First-principles data

With r²SCAN+D3(BJ), we obtain for a rock-salt NaF(001) slab (11.3 Å film) (remark: doubtful: it includes the strain energy of another functional's geometry) a surface energy per unit area of 0.5 J/m^2.
Calculations on a zinc-blende BN(110) slab (8.9 Å film) with RPBE yield a theoretical minimum direct energy gap of 2.730 eV. Experimentally, BN (hexagonal (layered), P63/mmc) has a smallest direct gap of 6.42 eV (film, 300 K, photocurrent excitation spectroscopy).
Calculations on a sheet of Ga2TeSe (space group R3m) (3 layers) with PBEsol+D3 (remark: doubtful) yield a valence band maximum below the vacuum level of 4.5 eV.
Calculations on a KAg2AsO4(100) slab (space group No. 121) (5.9 Å film) with DFT-PBEsol yield a surface energy per unit area of 0.3 J/m^2.
Calculations on SeS2 (space group C2) with PET-OMAD-S (machine-learned potential) (remark: doubtful: it includes the strain energy of another functional's geometry) yield a mixing energy relative to Se and S in the P3121 structure of 24.75 meV atom⁻¹.
Calculations on the (11-20) surface of SnGeSSe (space group R3m) (4.0 Å film) with HSE06@PBE yield a theoretical bandgap energy of 1.7 eV.
Calculations on a neutral missing Mg atom (V_Mg) (site 1 of 2) in Mg2ZnO3 (space group No. 164) (48-atom cell) with DFT (LDA) (remark: doubtful: the moment doesn't fit the electron count, so bands are partly filled on this k-mesh) yield a total spin moment m_s of the cell of 0.536 μB and a maximum spin magnetic moment on a single atom of 0.134 μB.
With DFT-PBE, we obtain for a sheet of WSSe (space group P-3m1) (5 layers) (remark: doubtful) a conduction band minimum below the vacuum level of 3.5 eV.
Calculations on the (010) surface of CrTaO4 (space group Cmmm) (13.1 Å film) with DFT-PBE yield an electron work function of 5.1 eV.
Calculations on Li4H8O4IBr2Cl (space group No. 6) with MACE-MPA-0 (machine-learned potential) yield a Debye temperature derived from elastic moduli of 286.1 K.
Calculations on Al substituting for Zr in HfZrS4 (space group P-3m1) (1 in 4) with DFT (LDA) yield a ΔE_sub of 3.0 eV.
With r²SCAN+rVV10, we obtain for Ti2Ta2NbVC6 (space group No. 38) (remark: doubtful: it includes the strain energy of another functional's geometry) a TiTaNbC3–TiTaVC3 mixing energy (I4mm endmembers as reference) of 6.345 meV atom⁻¹.
Calculations on a La2YScO6(010) slab (space group No. 8) (7.5 Å film) with r²SCAN+D3(BJ)+SOC (remark: doubtful: it includes the strain energy of another functional's geometry) yield a surface energy per unit area of 1.1 J/m^2.
With DFT-PBEsol, we obtain for a neutral missing Cu atom (V_Cu) (14-fold site) in MgCu (space group No. 99) (24-atom cell, Cu-rich) an E_f of 0.8 eV.
Calculations on Al2InGa3As2N4 (space group No. 1) with DFT-PBEsol yield a Hill shear modulus of 66.83 GPa, a VRH Young's modulus of 171.1 GPa, an ω_max(Γ) of the simulation cell of 684.3 cm-1, an Al2InGa3As6–Al2InGa3N6 mixing energy (P31m endmembers as reference) of 150.8 meV atom⁻¹, a Poisson's ratio (Hill) of 0.280 and a polycrystalline longitudinal elastic wave velocity v_l of 6.312 km/s.
Calculations on a CoMnCTe(100) slab (space group No. 31) (7.4 Å film) with DFT-PBEsol yield an electron work function of 4.4 eV.
Calculations on a substitutional Zn impurity at the Al site (Zn_Al) in RuCuAl4 (space group No. 123) (12.5% Zn) with DFT-r2SCAN yield a DOS near E_F (about ±0.4 eV) of 0.331 states/eV per atom.
With DFT-PBEsol, we obtain for a substitutional Cl impurity at the O site (Cl_O) (next to 1 Ge and 2 Si) in GeSiO4 (space group No. 65) (1 in 16) a ΔE_sub of 5.9 eV.
Calculations on In4NPAs2 (space group No. 160) with PET-OMat-S (machine-learned potential) yield an E_form of 0.0 eV atom⁻¹.
Calculations on a neutral missing Si atom (V_Si) (site 3 of 8) in GeSi2 (space group No. 8) (36-atom cell) with DFT-PBEsol yield a mean outward displacement of first-shell atoms from the defect site of -0.193 angstrom and a maximum displacement of a host atom from its unrelaxed position of 0.279 angstrom.
Calculations on I substituting for Se (site 4 of 5) in W3MoS3Se5 (space group P3m1) (1 in 15) with DFT-PBE (remark: doubtful: it includes the strain energy of another functional's geometry) yield a ΔE_sub of 2.2 eV.
Calculations on Mg2Zn2SeTe3 (space group No. 25) with DFT-PBE yield a mass per unit volume of 4.408 g/cm³, an average nearest-neighbor distance ⟨d_NN⟩ of 2.631 angstrom, an a-axis lattice constant of 4.385 angstrom, a length of lattice vector b of 8.824 angstrom, a lattice parameter c of 6.241 angstrom and an average nearest-neighbor distance around Mg (CN = 4) of 2.747 angstrom.
With PBE0@PBE, we obtain for a free-standing 2D crystal of SnZnS2 (space group No. 160) (1 layer) a theoretical bandgap energy of 3.1 eV.
With DFT-PBE, we obtain for RuNi (space group No. 123) an atomic volume of 12 Å^3/atom.